Calculated properties

Q: What does r2SCAN meta-GGA give for Ag2CrSi (I4/mmm)?
A: The net spin moment is 0.0 μB/atom.

Task: estimate the r2SCAN+U result for Ca5Cu6O12 (P2/c).
Answer: E_form -1.9 eV/atom

Task: estimate the r2SCAN meta-GGA result for YIrO₄ (Pca2₁, No. 29).
Answer: calculated direct gap E_g^dir 0.55 eV

Q: What does r2SCAN meta-GGA give for Ga₅Ge₂ (R3m, No. 160)?
A: The net spin moment is 0.0 μB/atom.

Task: estimate the r2SCAN meta-GGA result for MgThN2 (P3m1).
Answer: bulk modulus 133 GPa

Q: What does r2SCAN meta-GGA give for NaAgFe₂S₄ (P2₁, No. 4)?
A: The theoretical density is 3.64 g/cm³, the E_compound − E_competing phases is 23 meV/atom and the atomization energy per atom is 3.79 eV/atom.

Task: estimate the r2SCAN meta-GGA result for Zr₂Co₃Al (R3̄m, No. 166).
Answer: cell volume per atom 15 A^3/atom

Task: estimate the r2SCAN+U result for Ba₅Ti₈ReO₂₃ (P1, No. 1).
Answer: maximum magnetic moment on an individual atom 1.20 μB, saturation magnetic polarisation J_s 0.00 T and ferromagnetic stabilization energy relative to the lowest competing magnetic order -128 meV per magnetic atom

Task: estimate the r2SCAN meta-GGA result for SrYSnSb₃ (Pm, No. 6).
Answer: net spin moment 0.0 μB/atom

Task: estimate the r2SCAN meta-GGA result for Al2B3O7(OH) (Fmm2).
Answer: cell volume per atom 7 A^3/atom
Experimentally, Al2B3O7(OH) (Pnma) has a volume of 12.45 Å³/atom (293 K, diffraction).

Task: estimate the r2SCAN meta-GGA result for Cd₂MnO₄ (I4/mmm, No. 139).
Answer: G-modulus 71.7 GPa and E-modulus 190 GPa

Task: estimate the r2SCAN+U result for LaMnAlO₄ (P3, No. 143).
Answer: theoretical density 5.73 g/cm³

Q: What does r2SCAN meta-GGA give for MnFeGa₂ (Pmmm, No. 47)?
A: The E_form is -0.2 eV/atom.

Task: estimate the r2SCAN meta-GGA result for Sc₅Pt₂Bi (C2/c, No. 15).
Answer: E_form -1.0 eV/atom

Q: What does r2SCAN meta-GGA give for Fe₆ScGa₂Ir₃O₁₈ (P3̄1m, No. 162)?
A: The cell volume per atom is 11 A^3/atom.

Q: What does DFT (PBEsol) give for Mg₃NiPd₁₂B₂ (R3m, No. 160)?
A: The net spin moment is 0.0 μB/atom.

Q: What does r2SCAN meta-GGA give for BaCaPd2O5 (P-1)?
A: The theoretical density is 5.57 g/cm³, the E_compound − E_competing phases is 101 meV/atom and the atomization energy per atom is 4.65 eV/atom.

Q: What does r2SCAN meta-GGA give for the (321) surface of Ta3W (Pm-3n)?
A: The E_vac − E_F is 4.0 eV.

Q: What does r2SCAN meta-GGA give for Cr2GeN (Cmcm)?
A: The cell volume per atom is 12 A^3/atom.

Task: estimate the r2SCAN meta-GGA result for V₂GaSn (Cmmm, No. 65).
Answer: maximum magnetic moment on an individual atom 1.46 μB

Task: estimate the r2SCAN meta-GGA result for a (301̄)-oriented surface of Li₃YMn₂Zr₂N₆ (Pc, No. 7) (remark: may be polar).
Answer: surface energy 1.1 J/m²

Q: What does r2SCAN+U give for CaMnO₂ (C2/c, No. 15)?
A: The theoretical density is 4.28 g/cm³.

Task: estimate the r2SCAN+rVV10 result for Cu₂HgRuSe₄ (R3̄m, No. 166).
Answer: E_form -0.2 eV/atom

Task: estimate the r2SCAN meta-GGA result for CrIr₂MoO₁₀ (P1, No. 1).
Answer: cell volume per atom 11 A^3/atom

Task: estimate the r2SCAN+rVV10 result for a (0001)-oriented surface of SnSb₂Te₄ (R3̄m, No. 166).
Answer: ionisation energy 5.1 eV

Q: What does r2SCAN meta-GGA give for MnAu (P4/mmm, No. 123)?
A: The G-modulus is 38 GPa and the E-modulus is 104 GPa.

Task: estimate the diffusion Monte Carlo on cohesion (with LDA's fixed nodes, against r2SCAN) result for tetragonal BaC₂ (I4/mmm, No. 139).
Answer: DMC correction to E_coh -0.03 eV/atom

Q: What does DFT (PBEsol) give for Sc2WCoOs4B2 (P4/mbm)?
A: The E_form is -0.5 eV/atom.

Task: estimate the r2SCAN+rVV10 result for NbWS4 (Pm).
Answer: theoretical density 6.00 g/cm³, E_compound − E_competing phases 14 meV/atom, atomization energy per atom 5.64 eV/atom and density of states at the Fermi level 0.36 per eV per atom

Task: estimate the HSE06 hybrid DFT result for Fe3(BO3)2 (Pnnm).
Answer: average altermagnetic spin splitting (HSE06) 0.007 eV

Task: estimate the r2SCAN meta-GGA result for V₂CS₂ (P3̄m1, No. 164).
Answer: E_form -0.9 eV/atom

Q: What does r2SCAN+rVV10 give for WSbO₅ (P1, No. 1)?
A: The calculated direct gap E_g^dir is 1.51 eV.